With DFT (PBEsol), we obtain for MgZn₄O₅ (I-4m2, No. 119) (remark: without LO-TO splitting) a highest optical phonon frequency at Γ of 602 cm⁻¹.

Calculations on AlB2-type chromium diboride (+1.5% shear strain between [1-100] and [11-20]) with HSE06 hybrid DFT (remark: without LO-TO splitting) yield a highest optical phonon frequency at Γ of 942 cm⁻¹.

Calculations on lithium tetrathioantimonate (Li₃SbS₄) (P-43m, No. 215) (+1% biaxial strain in the (001) plane) with DFT (PBEsol) (remark: without LO-TO splitting) yield a highest optical phonon frequency at Γ of 398 cm⁻¹.

Calculations on KSrZr₂O₆ (P4/mmm, No. 123) with DFT (PBEsol) (remark: without LO-TO splitting) yield a highest optical phonon frequency at Γ of 755 cm⁻¹.

Calculations on PdRh2Ga3 (P4/mmm) with PET-OMat-S (machine-learned potential) (remark: without LO-TO splitting) yield a highest optical phonon frequency at Γ of 215 cm⁻¹.

When SrMoO4 (I41/a) is measured, the highest zone-centre phonon is 887 cm⁻¹ (powder, Raman). With DFT (PBEsol), we obtain for strontium molybdate(VI) (SrMoO₄) (I4₁/amd, No. 141) (remark: without LO-TO splitting) a highest optical phonon frequency at Γ of 921 cm⁻¹.

Calculations on PdNi₂In (P4/mmm, No. 123) with HSE03 (remark: doubtful: it relaxed to a cell whose proportions differ from the given one's by over 8%; without LO-TO splitting) yield a highest optical phonon frequency at Γ of 210 cm⁻¹.

With PET-OMAD-S (machine-learned potential), we obtain for CsScTe₂ (Ama2, No. 40) (remark: without LO-TO splitting) a highest optical phonon frequency at Γ of 313 cm⁻¹.

Calculations on LaCu₄In (F-43m, No. 216) with DFT (PBEsol) (remark: without LO-TO splitting) yield a highest optical phonon frequency at Γ of 228 cm⁻¹.

With MACE-MPA-0 (machine-learned potential), we obtain for Zn₂Ga₂O₅ (R3m, No. 160) (+1.5% biaxial strain in the (10-10) plane) (remark: without LO-TO splitting) a highest optical phonon frequency at Γ of 627 cm⁻¹.

Experimentally, V2O5 (Pmmn) has a highest zone-centre phonon of 996 cm⁻¹ (layered V2O5 (PDF 41-1426), powder, operando Raman spectroscopy). Calculations on α-vanadia with r2SCAN meta-GGA (remark: without LO-TO splitting) yield a highest optical phonon frequency at Γ of 1055 cm⁻¹.

With r2SCAN meta-GGA, we obtain for CuAgHgSnSe2Te2 (C2) (+1.6% biaxial strain in the (010) plane, other dimensions held) (remark: without LO-TO splitting) a highest optical phonon frequency at Γ of 195 cm⁻¹.

In the lab, MgGeO3 (R-3) shows a highest zone-centre phonon of 719 cm⁻¹ (powder, 293 K, Raman spectroscopy). Calculations on ilmenite-type magnesium metagermanate (R-3, No. 148) with DFT (PBEsol) (remark: without LO-TO splitting) yield a highest optical phonon frequency at Γ of 686 cm⁻¹.

With DFT (PBEsol), we obtain for BaTiN₂ (I-42d, No. 122) (at 10 GPa) (remark: without LO-TO splitting) a highest optical phonon frequency at Γ of 885 cm⁻¹.

Calculations on LaTeF (P4/nmm) with DFT (PBEsol) (remark: without LO-TO splitting) yield a highest optical phonon frequency at Γ of 262 cm⁻¹.

When AlN (F-43m) is measured, the highest zone-centre phonon is 646 cm⁻¹ (film, infrared spectroscopic ellipsometry). With DFT (PBEsol), we obtain for AlN (R3m) (at 7.5 GPa) (remark: without LO-TO splitting) a highest optical phonon frequency at Γ of 876 cm⁻¹.